First-principles data

Calculations on CsHg$_8$ [I4/mmm] with derived from VASP (r²SCAN) and from the RPA on formation and cohesion (on r²SCAN's orbitals) yield a discrepancy in energy of formation between the random-phase approximation and the exchange-correlation functional of 0.024 eV atom⁻¹.
With r2SCAN, we obtain for Gd3TlC [Pm-3m] a formation enthalpy of -0.5 eV atom⁻¹.
Calculations on CaBeO$_2$ [P3$_1$21] with G0W0 with the Bethe-Salpeter equation (from r²SCAN) yield a lowest G₀W₀-BSE excitation energy at Q = 0 of 7.43 eV and a lowest singlet exciton binding energy based on G0W0 quasiparticle energies of 0.725 eV.
With r2SCAN, we obtain for the (210) facet of NaWO$_3$ [Pm-3m] an E$_{surf}$ of 1.4 J/m2.
With HSE06 fit to orders, we obtain for MgMo$_2$O$_4$ [Fd-3m] (transition: Néel) a mean-field T_N from exchange constants fitted to magnetic orderings in HSE06 of 692 K and a HSE06 Weiss constant from a fit to ordered spin states of -2053 K.
Calculations on the (112) facet of HfCuSi$_2$ [P4/nmm] with r2SCAN yield a work function Φ of 4.5 eV.
With r2SCAN, we obtain for FeTa$_2$S$_6$ [P-31m] a formation enthalpy of -0.9 eV atom⁻¹.
With evGW0 from r²SCAN, we obtain for ScAlO$_3$ [Pm-3m] a minimum vertical QP gap in eigenvalue-only self-consistent GW with fixed W (evGW0) of 4.84 eV.
With r2SCAN, we obtain for the (010) facet of NiAuSn [Pnma] (non-spin-polarized) a work function Φ of 4.6 eV.
With the RPA on the volume (on r²SCAN's orbitals), we obtain for AlTiTaO6 [P42nm] a RPA atomic volume of 10.33 Å3/atom.
Calculations on stannite-type Ag$_2$ZnSnS$_4$ with AFQMC on cohesion (with the RPA's size correction) yield an AFQMC atomization energy per atom of 3.323 eV atom⁻¹ and a relative correlation contribution to the cohesive energy of 46 %.
Calculations on Ti$_3$Co$_4$Cu [R-3m] with PBEsol yield a total magnetic moment per atom of 0.0 μB/atom.
Calculations on Ti$_3$CAs [Cmcm] with r2SCAN yield an atomic volume of 14 Å3/atom.
Calculations on spinel Y2MgS4 [Fd-3m] with r2SCAN yield an atomic volume of 25 Å3/atom.
Calculations on ScIn [P4/mmm] with r2SCAN yield a formation enthalpy of -0.6 eV atom⁻¹.
Calculations on La$_3$NiZn$_3$ [Imm2] with r2SCAN yield a total magnetic moment per atom of 0.0 μB/atom.
With r²SCAN+rVV10, we obtain for TbTl [Pm-3m] an atomic volume of 27 Å3/atom. As measured, it has a volume of 26.58 Å³/atom (diffraction).
Calculations on Ti$_4$C$_3$Sb [R-3m] with r2SCAN (remark: the magnetic order is undecided) yield a max. atomic moment of 0.15 μ_B, a saturation magnetization of 0.06 T, a Fermi-level spin polarization magnitude of 38 % and an energy of the lowest non-ferromagnetic order relative to the ferromagnetic state of 2.7 meV per magnetic atom.
With r²SCAN+rVV10, we obtain for Ba$_3$HfNb$_4$O$_{15}$ [P4bm] a total magnetic moment per atom of 0.0 μB/atom.
With r2SCAN, we obtain for pyrochlore Er$_2$V$_2$O$_7$ (remark: 4f moments left out) a total magnetic moment per atom of 0.2 μB/atom.
Calculations on RbCu$_2$VS$_4$ [Ama2] with r2SCAN yield a density ρ of 3.54 g/cm3, an energy relative to competing phases of -19 meV atom⁻¹ and an energy of cohesion of 4.11 eV atom⁻¹.
With r²SCAN+rVV10, we obtain for BaSn$_2$Cl$_6$ [P-31m] a formation enthalpy of -1.7 eV atom⁻¹.
Calculations on Pb3SnTe4 [P4/mmm] with r²SCAN+rVV10 yield a formation enthalpy of -0.4 eV atom⁻¹.
With r²SCAN+rVV10, we obtain for MgGaF$_5$ [C2/c] a total magnetic moment per atom of 0.0 μB/atom.